Computed values

rock-salt indium nitride, applied [110]–[001] shear of +0.75% by GGA-PBEsol → density of states at the Fermi level 0.004 states/eV per atom, strain energy 0.274 meV per atom, stress in shear 0.936 GPa
PtNbSe2Te2 (space group P3m1, trigonal) by r2SCAN+rVV10 (remark: doubtful: it includes the strain energy of another functional's geometry) → ΔE_f -0.37 eV per atom
gray tin (tin) by WC → mean atomic volume 35.5 Å³ per atom; vs experiment: volume 34.19 Å³/atom (diffraction)
VSnTe4 (space group P3m1, trigonal), AFM, alternating (10-10) planes by HSE06 → magnetic moment per atom 0.00 μ_B/atom
Cu2MnPbS4 (space group I-42m) by MACE-MPA-0 (machine-learned potential) → mean atomic volume 20.9 Å³ per atom
bcc vanadium, under 10 GPa by r2SCAN+rVV10 → electronic density of states near the Fermi level (within about 0.2 eV) 1.562 states/eV per atom, mean Fermi speed 4.394 10⁵ m/s, direction-averaged Drude plasma frequency 8.680 eV, direction-averaged resistivity scaling figure of merit (ρ_0λ) 3.360 10⁻¹⁶ Ω m²; vs experiment: V (Im-3m) at ambient pressure: plasma energy 5.2 eV
WMoS2Te2 (space group P3m1, trigonal), -1.5% isotropic strain within the (0001) plane by PBE0@PBE → computed minimum direct band gap 2.526 eV
SnHfN2 (space group Ima2, orthorhombic), using the SnGeN2 cell parameters by GGA-PBEsol → computed minimum direct band gap 0.720 eV
Pb2ZrTaO6 (space group P4/mmm), at 4 GPa by r²SCAN → unit-cell edge length a 5.781 Å, cell length c 4.081 Å, density 9.531 g/cm3, average nearest-neighbor distance 2.183 Å, minimum distance from Ta to its nearest neighbors 1.987 Å, longest center-to-vertex distance in the Ta coordination polyhedron 2.040 Å
Ga5P2As2Sb (space group Cm), +2% biaxial strain in the (001) plane by PET-OMAD-S+D3(BJ) (machine-learned potential) → mean atomic volume 22.4 Å³ per atom
cubic perovskite GeTiO3 by HSE06 → computed energy band gap 3.17 eV
CdSe (space group P63/mmc) by PET-OMat-S (machine-learned potential) → lowest zone-center optical phonon frequency (negative if imaginary) 53.38 cm^-1
YScTa2O8 (space group P2, monoclinic) by SevenNet-l3i5 (machine-learned potential) → ΔE_f -3.21 eV per atom
In2Al2N3P (space group Pmm2, orthorhombic), uniaxial [100] strain of -1.5% by LDA → unit-cell edge length a 3.339 Å, cell parameter along the b axis 3.504 Å, cell length c 9.891 Å, density 5.117 g/cm3, average nearest-neighbor distance 2.026 Å, minimum distance from N to its nearest neighbors 1.911 Å
TaNbC (space group P3m1, trigonal), P3m1 configuration, 50% heteroatomic pairs by r²SCAN → electronic density of states near the Fermi level (within about 0.4 eV) 0.291 states/eV per atom, total energy with respect to the P3m1 configuration with 33% unlike-atom pairs -1.762 meV per atom
Zn2NCl (space group P3m1, trigonal), +3% biaxial strain parallel to (0001), zero out-of-plane strain by SevenNet-0+D3(BJ) (machine-learned potential) → lowest zone-center optical phonon frequency (negative if imaginary) 62.45 cm^-1
A15 V3Ga (space group Pm-3n) by MS2 → electronic density of states near the Fermi level (within about 0.2 eV) 1.693 states/eV per atom
SrCaAsI (space group Pmm2, orthorhombic), using the SrCaPI cell parameters by HSE06+D3(BJ)+SOC → computed energy band gap 1.47 eV
NbMo (space group Pm-3m, cubic) by AM05 → mean atomic volume 16.3 Å³ per atom
HfPtS2Se2 (space group P2/m, monoclinic) by rev-vdW-DF2 → mean atomic volume 22.0 Å³ per atom
LaLuAl2O6 (space group Imm2, orthorhombic) by HSE06 → computed energy band gap 6.11 eV
ScTaP2 (space group P6_3/mmc, hexagonal) by GGA-PBE (remark: doubtful: it includes the strain energy of another functional's geometry) → ΔE_f -1.12 eV per atom
ordered Sn0.2Si0.8C (space group P3m1, trigonal) by GGA-PBE (remark: without LO-TO splitting) → ω_max(Γ) 905 cm^-1
Sn4SeSTe2 (space group P2/m, monoclinic) by r²SCAN → computed energy band gap 0.00 eV
SnSSe, sheet by LDA → ΔE_f -0.34 eV per atom
Hf2ZrVO8 (space group Cmmm, orthorhombic), -2.4% isotropic strain within the (001) plane by r²SCAN → mean atomic volume 11.5 Å³ per atom
MgO (space group Fm-3m), at 3 GPa by PET-OMat-S (machine-learned potential) → mean atomic volume 9.5 Å³ per atom; vs experiment: MgO (Fm-3m) at ambient pressure: volume 9.35 Å³/atom (300 K, diffraction)
PtNi2 (space group P2/m), +1% biaxial strain in the (001) plane by EAM (force field) → strain energy 2.371 meV per atom, mean in-plane stress (negative in compression) 3.117 GPa
BiAsTe (space group P3m1, trigonal) by vdW-DF-cx → mean atomic volume 30.0 Å³ per atom
Sr3Nb2SnO9 (space group P-3m1) by WC → ΔE_f -2.77 eV per atom
ZrTa2C3 (space group C2/m, monoclinic), +1.5% isotropic strain within the (001) plane by MACE-MPA-0 (machine-learned potential) → mean atomic volume 12.0 Å³ per atom
Pt3NiGeSi3 (space group Pm, monoclinic), under 2.5 GPa by GGA-PBEsol → longest center-to-vertex distance in the Ni coordination polyhedron 2.890 Å, volume strain ε_V -1.280 %